Relaxed structures from a DFT study of N on O's site in In2O3 (Ia-3)

They can include metastable forms and reference structures, such as a clean host or a free molecule. Learned potentials proposed many of the starting structures, and made any amorphous part.

A periodic cell (In32NO47, charge +5), relaxed in r2SCAN with forces of up to 0.28 eV/Å left:
80
Lattice="0 0 -10.1568 0 10.1568 0 10.1568 0 0" pbc="T T T"
In 0.01 0.009 -10.111
In 7.598 2.212 -10.105
In 5.091 5.088 -10.149
In 2.595 7.924 -10.102
O 3.652 1.377 -9.283
O 8.745 8.766 -9.265
O 6.51 3.749 -9.175
O 1.427 6.413 -9.178
O 1.01 3.636 -8.847
O 8.798 5.948 -8.752
O 6.058 6.507 -8.809
O 4.105 8.753 -8.808
O 6.404 0.96 -8.741
O 3.75 4.118 -8.737
O 9.162 1.365 -8.614
O 1.272 9.241 -8.472
In 10.065 7.486 -8.099
In 5.11 2.593 -8.003
In 3.012 0.114 -7.733
In 2.259 5.135 -7.657
In 7.861 9.999 -7.749
In 7.273 5.046 -7.615
In 0.091 2.602 -7.291
In 5.058 7.591 -7.307
O 4.191 1.436 -6.484
O 3.767 6.072 -6.487
O 9.109 8.715 -6.516
O 6.339 9.176 -6.507
O 1.399 1.081 -6.415
O 6.061 3.657 -6.398
O 8.833 3.991 -6.449
O 0.969 6.769 -6.344
O 1.461 3.851 -6.074
O 6.542 6.407 -6.064
O 3.418 8.909 -6.007
In 0.888 9.263 -5.978
O 8.897 1.125 -5.408
In 2.727 2.355 -5.253
In 5.039 0.012 -5.067
In 5.143 5.111 -5.068
In 0.016 5.155 -5.084
In 7.586 7.957 -5.143
In 7.555 3.01 -4.99
In 2.689 7.169 -4.972
N 9.316 0.732 -4.272
O 6.445 1.398 -4.113
O 3.704 3.793 -4.123
O 8.815 6.617 -4.057
O 1.399 8.803 -4.008
O 8.912 9.731 -3.935
O 3.546 1.04 -3.721
O 9.256 3.689 -3.72
O 1.416 6.013 -3.652
O 4.215 6.507 -3.699
O 6.173 8.794 -3.724
O 6.445 4.174 -3.599
In 5.055 2.592 -2.864
In 0.173 7.499 -2.755
In 2.925 5.072 -2.494
In 7.979 5.133 -2.507
In 2.275 10.069 -2.485
In 7.137 0.091 -2.436
In 5.138 7.612 -2.168
In 10.047 2.593 -2.117
O 8.777 0.944 -1.37
O 1.326 4.098 -1.446
O 6.436 6.057 -1.411
O 3.793 9.164 -1.423
O 5.997 1.488 -1.314
O 4.11 3.676 -1.338
O 9.227 6.488 -1.309
O 1.367 1.344 -1.177
O 1.023 8.724 -1.237
O 3.669 6.424 -0.958
O 6.514 8.832 -0.95
O 8.692 3.739 -0.936
In 2.547 2.904 -0.059
In 5.083 0.007 -0.014
In 0.013 5.031 0
In 7.592 7.236 -0.015

A periodic cell (In32NO47, charge +4, atomic moments summing to 0.8 μB), relaxed in r2SCAN with forces of up to 0.29 eV/Å left:
80
Lattice="0 0 -10.1568 0 10.1568 0 10.1568 0 0" pbc="T T T"
In 5.125 0 -10.154
In 0.004 0.009 -10.125
In 7.606 2.213 -10.106
In 0.008 5.048 -10.136
In 5.089 5.093 -10.137
In 7.607 7.254 -10.143
In 2.594 7.939 -10.101
O 3.669 1.366 -9.274
O 6.515 3.754 -9.173
O 1.442 6.409 -9.191
O 8.751 8.791 -9.222
O 0.999 3.636 -8.826
O 6.062 6.505 -8.795
O 4.146 8.741 -8.807
O 6.43 0.967 -8.724
O 3.742 4.111 -8.729
O 8.814 5.984 -8.727
O 9.176 1.381 -8.648
O 1.331 9.226 -8.623
In 10.13 7.525 -8.068
In 5.115 2.582 -8.003
In 3.007 0.066 -7.727
In 7.898 10.048 -7.682
In 2.239 5.119 -7.64
In 7.277 5.06 -7.606
In 0.049 2.602 -7.271
In 5.076 7.599 -7.281
O 1.45 1.093 -6.507
O 4.205 1.414 -6.484
O 3.78 6.047 -6.492
O 9.167 8.677 -6.499
O 6.376 9.184 -6.493
O 6.051 3.661 -6.397
O 8.815 4.02 -6.441
O 0.983 6.618 -6.381
O 1.44 3.802 -6.049
O 6.549 6.422 -6.043
O 3.492 8.873 -6.018
In 0.718 9.515 -5.725
O 8.749 1.161 -5.625
In 2.76 2.37 -5.274
In 5.15 5.116 -5.05
In 10.155 5.133 -5.078
In 7.586 7.984 -5.11
In 5.03 10.151 -5.061
In 7.546 2.949 -5
In 2.651 7.162 -5.021
N 9.392 0.645 -4.527
O 6.376 1.397 -4.093
O 3.706 3.793 -4.11
O 8.801 6.601 -4.046
O 1.463 8.765 -3.983
O 8.75 9.734 -3.979
O 3.507 1.041 -3.728
O 9.244 3.659 -3.718
O 1.39 6.007 -3.653
O 4.181 6.509 -3.701
O 6.107 8.775 -3.72
O 6.454 4.159 -3.598
In 5.047 2.594 -2.846
In 0.148 7.5 -2.756
In 7.174 0.096 -2.485
In 2.918 5.086 -2.496
In 7.971 5.126 -2.496
In 2.29 10.072 -2.449
In 5.136 7.608 -2.165
In 10.059 2.606 -2.107
O 8.8 0.964 -1.385
O 1.329 4.11 -1.432
O 6.437 6.059 -1.395
O 3.804 9.17 -1.398
O 6.021 1.481 -1.312
O 4.106 3.682 -1.327
O 9.217 6.493 -1.299
O 1.008 8.732 -1.273
O 1.381 1.356 -1.159
O 3.673 6.432 -0.953
O 6.548 8.836 -0.969
O 8.697 3.75 -0.928
In 2.549 2.902 -0.038

A periodic cell (In64NO95, charge +5), relaxed in r2SCAN with forces of up to 0.25 eV/Å left:
160
Lattice="-10.1568 -10.1568 0 -10.1568 0 -10.1568 0 -10.1568 -10.1568" pbc="T T T"
In -10.148 -10.123 -20.254
O -11.581 -11.533 -19.432
O -14.286 -13.773 -18.961
O -16.589 -16.178 -18.863
In -12.467 -10.301 -17.925
In -13.078 -15.223 -17.767
In -15.296 -12.682 -17.435
In -10.076 -7.574 -17.429
O -11.204 -11.618 -16.695
O -13.922 -11.094 -16.658
O -16.12 -18.886 -16.622
O -14.287 -16.622 -16.553
O -16.598 -14.227 -16.626
O -8.748 -9.107 -16.589
O -18.881 -16.546 -16.185
O -13.82 -13.867 -16.216
In -9.272 -11.073 -16.166
O -11.382 -9.063 -15.586
In -17.585 -17.975 -15.393
In -12.737 -12.339 -15.309
In -12.724 -17.394 -15.213
In -15.225 -15.168 -15.212
In -10.182 -15.165 -15.248
In -17.799 -12.987 -15.203
In -5.126 -10.164 -15.213
N -10.949 -9.462 -14.46
O -13.906 -18.942 -14.25
O -16.634 -16.514 -14.255
O -13.809 -8.771 -14.285
O -11.521 -13.658 -14.214
O -8.756 -11.531 -14.205
O -11.387 -10.605 -14.109
O -11.139 -16.554 -13.875
O -16.197 -13.741 -13.885
O -14.125 -11.526 -13.873
O -6.651 -9.119 -13.882
O -11.072 -6.55 -13.896
O -13.891 -16.154 -13.796
O -8.775 -14.311 -13.813
O -18.98 -14.229 -13.788
In -15.244 -17.72 -13.019
In -10.027 -12.828 -12.93
In -17.444 -15.185 -12.682
In -12.368 -15.205 -12.657
In -7.916 -10.256 -12.665
In -2.908 -10.126 -12.666
In -12.365 -5.032 -12.68
In -13.186 -10.076 -12.61
In -10.184 -17.736 -12.327
In -15.226 -12.679 -12.342
In -5.07 -12.691 -12.319
In -10.272 -7.574 -12.282
O -8.842 -16.176 -11.557
O -13.898 -14.235 -11.559
O -16.571 -11.107 -11.579
O -6.416 -11.142 -11.567
O -11.547 -9.226 -11.605
O -8.846 -6.056 -11.608
O -11.521 -19.319 -11.485
O -11.139 -13.811 -11.452
O -9.195 -11.582 -11.482
O -14.308 -8.665 -11.47
O -4.151 -8.709 -11.495
O -6.08 -6.474 -11.504
O -11.123 -3.649 -11.497
O -19.336 -11.561 -11.395
O -8.799 -8.806 -11.379
O -11.601 -16.566 -11.086
O -16.666 -13.879 -11.114
O -6.529 -13.876 -11.108
O -13.822 -11.481 -11.104
O -3.677 -11.471 -11.111
O -11.644 -6.41 -11.126
In -7.627 -17.386 -10.156
In -17.763 -12.357 -10.15
In -15.234 -10.143 -10.161
In -5.119 -10.132 -10.157
In -7.641 -7.267 -10.199
In -10.166 -5.104 -10.187
In -5.09 -5.068 -10.153
In -12.747 -2.899 -10.202
In -10.182 -15.232 -10.11
In -5.103 -15.204 -10.133
In -12.718 -13.034 -10.109
In -7.617 -12.356 -10.094
In -10.2 -10.163 -10.149
In -12.722 -7.942 -10.115
In -2.58 -7.937 -10.136
O -8.768 -13.866 -9.159
O -11.61 -11.491 -9.163
O -16.62 -8.753 -9.236
O -6.583 -8.806 -9.223
O -13.817 -6.382 -9.188
O -3.681 -6.416 -9.164
O -8.737 -3.745 -9.189
O -9.178 -16.643 -8.8
O -14.283 -13.812 -8.804
O -16.221 -11.575 -8.818
O -6.079 -11.539 -8.794
O -11.131 -8.715 -8.832
O -9.199 -6.506 -8.841
O -11.556 -4.18 -8.802
O -11.508 -14.276 -8.669
O -8.849 -11.089 -8.737
O -13.904 -9.181 -8.724
O -3.784 -9.172 -8.742
O -6.439 -6.035 -8.745
O -1.021 -8.794 -8.573
O -8.888 -0.935 -8.457
In -10.261 -2.679 -8.122
In -15.191 -7.555 -7.985
In -5.133 -7.596 -7.964
In -10.191 -12.666 -7.923
In -17.293 -10.053 -7.733
In -7.954 -15.163 -7.619
In -12.389 -10.142 -7.588
In -7.325 -10.117 -7.6
In -7.95 -5.069 -7.637
In -2.892 -5.096 -7.607
In -10.189 -7.578 -7.274
In -5.085 -2.55 -7.286
O -13.988 -11.135 -6.496
O -8.857 -9.129 -6.472
O -1.358 -6.212 -6.458
O -11.506 -5.977 -6.485
O -6.412 -4.098 -6.505
O -9.215 -13.794 -6.394
O -11.176 -11.543 -6.387
O -6.086 -8.699 -6.425
O -4.123 -6.505 -6.408
O -9.198 -3.39 -6.359
O -8.748 -6.313 -6.065
O -6.52 -11.459 -6.025
O -11.626 -8.771 -6.037
O -3.653 -3.747 -6.038
O -6.747 -1.27 -6.025
In -10.153 -15.202 -5.052
In -12.728 -12.344 -5.054
In -5.113 -10.112 -5.081
In -7.658 -7.915 -5.071
In -5.067 -5.086 -5.075
In -10.195 -10.114 -5.044
In -2.616 -7.16 -5.004
In -7.486 -3.01 -4.986
O -8.768 -11.455 -4.057
O -6.514 -6.401 -4.111
O -1.44 -3.747 -4.104
O -9.21 -8.684 -3.701
O -5.988 -3.696 -3.686
O -4.168 -1.397 -3.731
O -11.538 -11.108 -3.616
O -6.424 -9.168 -3.641
O -3.748 -6.014 -3.602
In -5.127 -7.586 -2.869
In -10.166 -12.655 -2.845
In -7.972 -10.12 -2.505
In -7.261 -5.107 -2.49
O -3.763 -4.106 -1.417
O -6.054 -6.484 -1.315
O -8.758 -8.798 -0.907

A periodic cell (In64NO95, charge +4, atomic moments summing to 0.8 μB), relaxed in r2SCAN with forces of up to 0.20 eV/Å left:
160
Lattice="-10.1568 -10.1568 0 -10.1568 0 -10.1568 0 -10.1568 -10.1568" pbc="T T T"
In -10.154 -10.135 -20.281
O -11.577 -11.52 -19.397
O -14.275 -13.79 -18.966
O -16.585 -16.194 -18.873
In -12.428 -10.26 -17.871
In -13.059 -15.226 -17.774
In -15.272 -12.692 -17.437
In -10.121 -7.572 -17.427
O -11.155 -11.651 -16.687
O -13.909 -11.109 -16.667
O -8.706 -9.082 -16.682
O -16.112 -18.909 -16.635
O -14.288 -16.631 -16.564
O -16.587 -14.243 -16.64
O -18.888 -16.558 -16.189
O -13.8 -13.872 -16.212
In -9.45 -10.818 -15.915
O -11.552 -9.005 -15.812
In -17.56 -17.965 -15.428
In -10.18 -15.194 -15.258
In -12.736 -12.325 -15.284
In -12.725 -17.411 -15.225
In -15.213 -15.174 -15.221
In -17.793 -13.005 -15.218
In -5.119 -10.179 -15.225
N -10.909 -9.534 -14.718
O -13.914 -18.949 -14.255
O -16.624 -16.526 -14.264
O -13.88 -8.768 -14.272
O -11.528 -13.685 -14.216
O -8.705 -11.563 -14.173
O -11.568 -10.591 -14.168
O -11.144 -16.572 -13.884
O -16.203 -13.767 -13.891
O -14.191 -11.551 -13.888
O -6.668 -9.126 -13.901
O -11.068 -6.564 -13.898
O -13.888 -16.165 -13.802
O -8.784 -14.314 -13.823
O -18.98 -14.249 -13.801
In -15.242 -17.728 -13.022
In -10.035 -12.833 -12.939
In -17.442 -15.194 -12.688
In -12.366 -15.209 -12.669
In -13.148 -10.075 -12.67
In -2.904 -10.136 -12.676
In -12.36 -5.05 -12.687
In -7.893 -10.255 -12.641
In -15.231 -12.681 -12.351
In -10.182 -17.745 -12.341
In -5.061 -12.709 -12.332
In -10.263 -7.573 -12.281
O -8.837 -16.183 -11.564
O -13.898 -14.243 -11.567
O -6.395 -11.151 -11.562
O -16.574 -11.111 -11.584
O -11.522 -9.215 -11.609
O -8.841 -6.06 -11.608
O -11.523 -19.323 -11.512
O -11.136 -13.815 -11.458
O -9.186 -11.591 -11.489
O -14.288 -8.68 -11.482
O -4.149 -8.721 -11.498
O -6.075 -6.48 -11.51
O -11.122 -3.655 -11.501
O -19.346 -11.566 -11.446
O -8.782 -8.808 -11.365
O -11.6 -16.57 -11.098
O -16.663 -13.883 -11.123
O -6.518 -13.888 -11.118
O -13.796 -11.478 -11.138
O -3.662 -11.484 -11.117
O -11.631 -6.409 -11.118
In -7.627 -17.407 -10.157
In -17.77 -12.348 -10.164
In -15.22 -10.152 -10.177
In -10.191 -10.168 -10.159
In -7.633 -7.271 -10.195
In -10.161 -5.092 -10.177
In -5.09 -5.067 -10.153
In -12.721 -2.894 -10.185
In -10.178 -15.243 -10.119
In -5.091 -15.218 -10.141
In -12.718 -13.034 -10.123
In -7.605 -12.37 -10.103
In -5.091 -10.15 -10.146
In -12.714 -7.956 -10.13
In -2.57 -7.946 -10.14
O -8.76 -13.879 -9.172
O -11.599 -11.498 -9.176
O -16.621 -8.779 -9.236
O -6.565 -8.817 -9.23
O -13.806 -6.394 -9.192
O -3.679 -6.421 -9.175
O -8.719 -3.755 -9.206
O -9.182 -16.65 -8.798
O -14.274 -13.816 -8.809
O -16.188 -11.592 -8.834
O -6.065 -11.555 -8.8
O -8.837 -11.104 -8.753
O -11.125 -8.73 -8.835
O -9.198 -6.519 -8.845
O -6.436 -6.047 -8.751
O -11.524 -4.151 -8.776
O -11.507 -14.28 -8.688
O -13.894 -9.191 -8.734
O -3.767 -9.177 -8.733
O -1.012 -8.774 -8.632
O -8.842 -0.947 -8.606
In -10.188 -2.642 -8.088
In -15.19 -7.576 -7.998
In -5.124 -7.605 -7.966
In -10.183 -12.68 -7.938
In -17.309 -10.114 -7.735
In -7.951 -15.182 -7.628
In -12.379 -10.155 -7.599
In -7.315 -10.132 -7.61
In -7.958 -5.087 -7.633
In -2.893 -5.096 -7.611
In -10.18 -7.602 -7.277
In -5.081 -2.553 -7.282
O -13.958 -11.14 -6.497
O -8.852 -9.163 -6.487
O -1.359 -6.165 -6.461
O -11.51 -6.01 -6.494
O -6.398 -4.123 -6.52
O -9.205 -13.808 -6.409
O -11.161 -11.562 -6.401
O -6.083 -8.714 -6.433
O -4.113 -6.516 -6.414
O -9.184 -3.537 -6.394
O -8.751 -6.369 -6.065
O -6.515 -11.478 -6.042
O -11.626 -8.791 -6.041
O -3.651 -3.749 -6.04
O -6.671 -1.299 -6.034
In -10.16 -15.21 -5.063
In -12.719 -12.349 -5.064
In -10.191 -10.132 -5.058
In -5.121 -10.132 -5.081
In -7.654 -7.937 -5.076
In -5.062 -5.095 -5.076
In -2.603 -7.221 -5.02
In -7.519 -3.009 -5.048
O -8.765 -11.475 -4.085
O -6.513 -6.408 -4.116
O -1.436 -3.751 -4.106
O -9.223 -8.7 -3.717
O -6.009 -3.686 -3.711
O -4.158 -1.403 -3.73
O -11.537 -11.117 -3.631
O -6.452 -9.177 -3.65
O -3.733 -6.027 -3.62
In -10.166 -12.671 -2.863
In -5.13 -7.598 -2.873
In -7.983 -10.135 -2.522
In -7.262 -5.106 -2.508
O -3.749 -4.111 -1.417
O -6.055 -6.492 -1.322
O -8.76 -8.799 -0.931

A periodic cell (In32NO47, charge +5), relaxed in r2SCAN with forces of up to 0.43 eV/Å left:
80
Lattice="0 0 -10.1568 0 10.1568 0 10.1568 0 0" pbc="T T T"
In 2.583 2.926 -10.151
In 5.082 0.012 -10.094
In 7.566 2.312 -10.058
In 5.081 5.127 -10.127
In 10.152 5.088 -10.061
In 7.626 7.28 -10.133
In 2.594 7.941 -10.1
In 0.146 0.017 -10.027
O 3.616 1.346 -9.228
O 6.491 3.808 -9.162
O 1.438 6.437 -9.17
O 8.782 8.85 -9.223
O 9.194 1.442 -8.935
O 0.983 3.633 -8.817
O 6.067 6.535 -8.816
O 4.117 8.747 -8.806
O 6.416 1.016 -8.727
O 3.744 4.129 -8.726
O 8.808 6.048 -8.71
O 1.362 9.2 -8.628
In 5.081 2.595 -7.979
In 10.153 7.57 -7.989
In 7.909 10.134 -7.668
In 2.952 0.013 -7.629
In 2.222 5.109 -7.62
In 7.275 5.074 -7.605
In 10.151 2.583 -7.287
In 5.049 7.585 -7.297
O 1.444 1.067 -6.454
O 4.187 1.412 -6.479
O 8.82 4.103 -6.469
O 3.751 6.043 -6.492
O 6.395 9.16 -6.527
O 6.066 3.617 -6.403
O 0.98 6.553 -6.403
O 9.092 8.627 -6.44
O 8.821 1.268 -6.089
O 6.489 6.36 -6.078
O 1.437 3.771 -6.049
O 3.615 8.83 -6.029
In 0.179 9.943 -5.501
In 2.752 2.357 -5.269
In 7.535 7.856 -5.179
In 7.633 2.829 -5.11
In 0.006 5.136 -5.121
In 5.121 5.077 -5.086
In 2.577 7.259 -5.085
In 5.048 10.133 -5.131
O 6.407 1.33 -4.114
O 3.714 3.781 -4.101
O 1.311 8.881 -4.075
O 8.794 6.597 -4.042
O 9.317 3.616 -3.765
O 6.102 8.67 -3.787
O 3.558 1.044 -3.719
O 6.516 4.093 -3.676
O 1.408 6.018 -3.673
O 4.151 6.528 -3.747
O 8.916 9.79 -3.616
N 9.539 0.47 -2.903
In 5.091 2.616 -2.87
In 0.184 7.442 -2.753
In 2.978 5.123 -2.529
In 7.953 5.107 -2.535
In 2.289 10.08 -2.504
In 6.848 10.14 -2.518
In 5.105 7.561 -2.177
In 0.158 2.88 -2.146
O 8.882 0.78 -1.845
O 6.449 6.053 -1.409
O 3.812 9.197 -1.426
O 6.107 1.504 -1.29
O 4.142 3.677 -1.332
O 1.435 4.275 -1.331
O 9.214 6.451 -1.306
O 0.992 8.779 -1.304
O 1.345 1.422 -1.195
O 8.751 3.671 -0.979
O 3.676 6.446 -0.956
O 6.489 8.823 -0.937

A periodic cell (In64NO95, charge +5), relaxed in r2SCAN with forces of up to 0.10 eV/Å left:
160
Lattice="-10.1568 -10.1568 0 -10.1568 0 -10.1568 0 -10.1568 -10.1568" pbc="T T T"
O -11.586 -11.501 -19.354
O -14.286 -13.794 -18.997
O -16.595 -16.201 -18.908
In -13.067 -15.23 -17.785
In -12.412 -10.161 -17.838
In -15.294 -12.714 -17.477
In -10.173 -7.597 -17.461
O -16.598 -14.267 -16.66
O -13.928 -11.136 -16.692
O -16.121 -18.928 -16.618
O -14.292 -16.664 -16.575
O -11.234 -11.703 -16.596
O -8.712 -9.108 -16.606
O -13.86 -13.94 -16.254
O -18.881 -16.571 -16.221
O -11.492 -8.917 -16.194
In -10 -10.377 -15.66
In -17.566 -17.974 -15.429
In -12.718 -17.429 -15.253
In -10.176 -15.206 -15.28
In -12.809 -12.448 -15.348
In -15.244 -15.223 -15.243
In -17.794 -13.027 -15.24
O -13.885 -18.958 -14.274
O -8.856 -11.436 -14.25
O -13.839 -8.854 -14.298
O -16.636 -16.539 -14.249
O -11.541 -13.676 -14.212
O -11.134 -16.579 -13.92
O -8.767 -14.283 -13.852
O -16.204 -13.782 -13.909
O -14.24 -11.668 -13.949
O -6.65 -9.11 -13.877
O -10.979 -6.658 -13.945
O -13.887 -16.175 -13.824
O -18.975 -14.284 -13.807
O -11.432 -10.569 -13.762
N -10.807 -9.734 -13.052
In -15.225 -17.741 -13.025
In -10.001 -12.869 -12.938
In -17.391 -15.169 -12.693
In -12.364 -15.223 -12.69
In -7.886 -10.252 -12.67
In -13.515 -10.187 -12.686
In -2.883 -10.159 -12.709
In -12.377 -5.072 -12.712
In -10.163 -17.759 -12.382
In -5.051 -12.726 -12.379
In -15.267 -12.744 -12.326
In -10.02 -7.317 -12.292
O -11.456 -9.424 -11.995
O -11.507 -19.332 -11.599
O -8.821 -16.192 -11.603
O -13.883 -14.247 -11.575
O -6.403 -11.167 -11.588
O -16.544 -11.098 -11.594
O -11.12 -13.82 -11.471
O -19.338 -11.593 -11.474
O -9.203 -11.534 -11.496
O -14.214 -8.655 -11.454
O -4.134 -8.741 -11.52
O -6.046 -6.477 -11.506
O -8.743 -5.913 -11.489
O -11.134 -3.704 -11.502
O -8.827 -8.759 -11.352
O -6.517 -13.902 -11.161
O -3.657 -11.504 -11.151
O -11.588 -6.499 -11.153
O -11.588 -16.573 -11.148
O -16.656 -13.882 -11.095
O -13.855 -11.498 -11.088
In -10.165 -20.299 -10.17
In -7.632 -17.435 -10.18
In -5.113 -15.212 -10.168
In -17.787 -12.342 -10.15
In -5.071 -10.161 -10.173
In -2.552 -7.95 -10.187
In -12.718 -2.877 -10.174
In -10.169 -15.271 -10.144
In -15.22 -15.227 -10.139
In -12.694 -13.049 -10.133
In -7.572 -12.401 -10.122
In -15.271 -10.158 -10.093
In -12.768 -7.866 -10.058
In -7.58 -7.237 -10.147
In -10.171 -5.039 -10.1
In -10.03 -10.17 -10.033
O -6.569 -8.837 -9.253
O -8.75 -13.895 -9.205
O -11.558 -11.471 -9.237
O -16.667 -8.806 -9.181
O -13.846 -6.36 -9.177
O -3.648 -6.418 -9.194
O -8.722 -3.733 -9.168
O -11.127 -8.721 -8.976
O -9.185 -16.668 -8.819
O -14.253 -13.807 -8.813
O -16.222 -11.605 -8.804
O -6.05 -11.561 -8.836
O -3.776 -9.171 -8.755
O -0.995 -8.738 -8.807
O -9.203 -6.526 -8.841
O -11.497 -14.275 -8.719
O -8.779 -11.168 -8.711
O -13.893 -9.166 -8.725
O -6.413 -6.046 -8.726
O -11.53 -4.111 -8.741
O -8.855 -0.935 -8.662
In -10.174 -12.724 -7.951
In -15.249 -7.58 -7.978
In -5.087 -7.609 -7.979
In -10.171 -2.573 -8.014
In -7.965 -15.214 -7.647
In -17.39 -10.176 -7.64
In -12.378 -10.184 -7.628
In -7.279 -10.136 -7.623
In -7.951 -5.08 -7.613
In -2.877 -5.098 -7.614
In -10.173 -7.605 -7.289
In -5.072 -2.566 -7.273
O -13.917 -11.154 -6.524
O -8.852 -9.177 -6.539
O -6.085 -8.711 -6.455
O -1.338 -6.087 -6.477
O -11.518 -6.028 -6.52
O -6.404 -4.119 -6.516
O -9.192 -13.814 -6.426
O -11.142 -11.58 -6.443
O -4.086 -6.547 -6.422
O -9.194 -3.606 -6.41
O -6.528 -11.5 -6.076
O -11.609 -8.805 -6.115
O -8.749 -6.395 -6.067
O -3.637 -3.763 -6.046
O -6.547 -1.329 -6.018
In -5.135 -10.151 -5.158
In -10.145 -15.22 -5.101
In -12.694 -12.374 -5.086
In -10.166 -10.158 -5.093
In -7.644 -7.945 -5.097
In -2.516 -7.343 -5.115
In -5.049 -5.103 -5.102
In -7.579 -2.917 -5.1
In -5.077 -0.027 -5.084
O -8.744 -11.495 -4.101
O -6.489 -6.42 -4.142
O -1.424 -3.788 -4.106
O -9.192 -8.718 -3.764
O -6.03 -3.677 -3.754
O -4.124 -1.416 -3.753
O -11.508 -11.149 -3.674
O -6.392 -9.193 -3.662
O -3.663 -6.109 -3.683
In -10.155 -12.704 -2.872
In -5.1 -7.579 -2.913
In -7.25 -5.114 -2.552
In -7.964 -10.152 -2.547
O -3.748 -4.134 -1.437
O -6.039 -6.519 -1.347
O -8.74 -8.817 -0.988

A periodic cell (In32NO47, charge +5), relaxed in r2SCAN with forces of up to 0.54 eV/Å left:
80
Lattice="0 0 -10.1568 0 10.1568 0 10.1568 0 0" pbc="T T T"
In 10.144 5.126 -10.115
In 7.585 7.277 -10.118
In 2.599 7.967 -10.148
In 5.125 10.113 -10.144
O 1.416 6.468 -9.257
O 3.661 1.317 -9.214
O 6.526 3.73 -9.223
O 8.748 8.787 -9.196
O 9.204 1.4 -8.908
O 3.778 4.084 -8.769
O 6.042 6.474 -8.816
O 4.129 8.714 -8.809
O 6.447 0.945 -8.749
O 8.828 6.013 -8.684
O 1.347 9.221 -8.697
O 1.049 3.697 -8.644
In 5.125 2.517 -8.048
In 0.015 7.612 -8.022
In 2.361 5.266 -7.822
In 7.933 10.075 -7.674
In 7.257 5.064 -7.647
In 2.922 10.133 -7.645
In 10.073 2.474 -7.384
In 5.108 7.605 -7.288
O 4.273 1.316 -6.514
O 6.015 3.658 -6.472
O 3.772 6.029 -6.493
O 1.062 6.438 -6.507
O 6.431 9.158 -6.506
O 1.416 1.161 -6.368
O 8.868 4.049 -6.407
O 9.193 8.62 -6.446
O 8.773 1.283 -6.085
O 6.563 6.394 -6.054
O 3.628 8.8 -6.049
In 2.933 2.18 -5.237
In 7.445 2.733 -5.248
In 9.968 5.432 -5.23
In 0.002 10.016 -5.229
In 5.163 5.123 -5.06
In 2.578 7.267 -5.066
In 7.578 7.976 -5.075
In 5.08 10.049 -5.065
O 1.046 3.459 -4.965
N 0.371 2.762 -4.164
O 3.723 3.754 -4.18
O 6.436 1.291 -4.127
O 1.427 8.92 -4.114
O 8.646 6.42 -4.018
O 9.431 3.34 -3.8
O 3.635 0.981 -3.671
O 6.609 4.038 -3.701
O 1.274 6.071 -3.708
O 4.106 6.479 -3.73
O 6.05 8.696 -3.724
O 8.851 9.218 -3.7
In 5.117 2.536 -2.86
In 10.133 7.648 -2.828
In 2.859 5.099 -2.544
In 2.32 10.018 -2.489
In 7.269 10.121 -2.547
In 7.867 5.17 -2.444
In 5.086 7.594 -2.18
In 10.134 2.516 -1.745
O 8.834 0.93 -1.434
O 6.054 1.394 -1.361
O 4.098 3.662 -1.403
O 6.37 6.062 -1.397
O 3.813 9.152 -1.403
O 1.327 4.099 -1.348
O 9.168 6.514 -1.308
O 1.019 8.707 -1.336
O 1.501 1.284 -1.078
O 8.677 3.783 -0.983
O 3.63 6.395 -0.973
O 6.539 8.805 -0.977
In 7.559 2.162 -0.019
In 2.618 2.863 -0.009
In 5.079 5.074 -0.025
In 0.007 10.065 -0.015
